DFT results

Sn2Ge2S3Se5 (#6) was studied in HSE06+D3, where its computed minimum direct band gap equals 1.236 eV.

the (001) alpha-LiAlSi2O6 surface (thickness t = 9.8 Å) was studied in HISS, where its computed minimum direct band gap equals 6.075 eV.

Sn3TeSe8 (#166) was studied in HSE06+D3(BJ), where its computed minimum direct band gap equals 1.220 eV.

the (001) zirconium disulfide surface (#227) (thickness t = 7.7 Å) was studied in HSE06, where its computed minimum direct band gap equals 1.440 eV.

Within HLE16, the (010) surface of BiSO3F (P21/m) (14.2 Å film) is found to have a computed minimum direct band gap of 3.759 eV.

the (11-20) ordered InP0.75As0.25 surface (#156) (thickness t = 4.2 Å) was studied in HSE06, where its computed minimum direct band gap equals 2.654 eV.

The (010) surface of LaLu2AlO6 (Pmn21) (11.1 Å film) was studied in HISS, where its computed minimum direct band gap equals 4.819 eV.

the (11-20) InSnSb surface (#156) (thickness t = 4.3 Å) was studied in HSE06 (remark: doubtful), where its computed minimum direct band gap equals 0.575 eV.

the (110) AuAlS2 surface (#13) (thickness t = 12.6 Å) was studied in HSE06, where its computed minimum direct band gap equals 1.937 eV.

A 2D form of ZrSn2Se6 (#162) (2 ML) was studied in HSE06+D3, where its computed minimum direct band gap equals 1.243 eV.

laurionite-type SrHOI was studied in vdW-DF-cx, where its computed minimum direct band gap equals 3.830 eV.

The (001) surface of Pb4Se3Te (P21/m) (10.1 Å film) was studied in vdW-DF3-opt2, where its computed minimum direct band gap equals 0.964 eV.

Within HSE12s, a 2D form of InGa2TeSe2 (#8) (2 ML) is found to have a computed minimum direct band gap of 1.842 eV.

Within r²SCAN, the (100) surface of GaAl4N2P3 (I-4m2) (3.6 Å film) is found to have a computed minimum direct band gap of 1.638 eV.

Within r²SCAN, the (11-20) surface of MgZn4S3Te2 (R3m) (8.0 Å film) is found to have a computed minimum direct band gap of 2.583 eV.

Within HSE06, the (010) surface of In2Ga2STe5 (Cm) (4.2 Å film) is found to have a computed minimum direct band gap of 2.053 eV.

the (11-20) Mg2Pb2SnS5 surface (#166) (thickness t = 5.9 Å) was studied in HSE06, where its computed minimum direct band gap equals 0.957 eV.

the (11-20) Pb2CdSTe2 surface (#164) (thickness t = 6.5 Å) was studied in HSE06, where its computed minimum direct band gap equals 1.279 eV.

The (100) surface of HgTlCl (P4/nmm) (8.7 Å film) was studied in WC, where its computed minimum direct band gap equals 1.951 eV.

CaLa2HfO6 (#14) was studied in HISS+SOC, where its computed minimum direct band gap equals 7.322 eV.

Within HSEsol, a 2D form of HfSeTe (#11) (1L) is found to have a computed minimum direct band gap of 0.645 eV.

Within r²SCAN, the (10-10) FrSnAs surface (#186) (thickness t = 3.7 Å) is found to have a computed minimum direct band gap of 0.941 eV.

The (11-20) surface of MgZn2SSe2 (P3m1) (4.0 Å film) was studied in HSE06, where its computed minimum direct band gap equals 3.637 eV.

ordered Mg0.2Cd0.8Te (#160) was studied in r²SCAN+SOC, where its computed minimum direct band gap equals 1.123 eV.

Ta2WMoO11 (#160) was studied in r²SCAN+rVV10, where its computed minimum direct band gap equals 3.215 eV.

H2Cd2O3 (P-3m1) was studied in GW (G₀W₀@PBE), where its computed minimum direct band gap equals 1.777 eV.

the (010) ordered GaP0.6As0.4 surface (#8) (thickness t = 7.8 Å) was studied in PBEsol, where its computed minimum direct band gap equals 1.302 eV. In the lab, GaP0.6As0.4 (alloy, F-43m) shows a smallest direct gap of 2.16 eV (polycrystal, 1e+17 carriers per cm³, 300 K, electroreflectance).

Within HISS, the (100) Cd2HgTe3 surface (#31) (thickness t = 6.9 Å) is found to have a computed minimum direct band gap of 2.184 eV.

the (001) Lu2TiO5 surface (#63) (thickness t = 15.4 Å) was studied in vdW-DF, where its computed minimum direct band gap equals 3.276 eV.

Within r²SCAN, the (010) surface of CdZn4Te5 (Cm) (6.5 Å film) is found to have a computed minimum direct band gap of 2.181 eV.

Within HSE06, a 2D form of germanium diiodide (#186) (2 ML) is found to have a computed minimum direct band gap of 2.918 eV and a harmonic mean of the directional hole effective masses of 0.997 mₑ. As measured, bulk GeI2 (P-3m1) has a band gap of 2.59 eV (optical measurement).

the (010) Tl2HfSe3 surface (#11) (thickness t = 7.9 Å) was studied in HISS, where its computed minimum direct band gap equals 2.939 eV.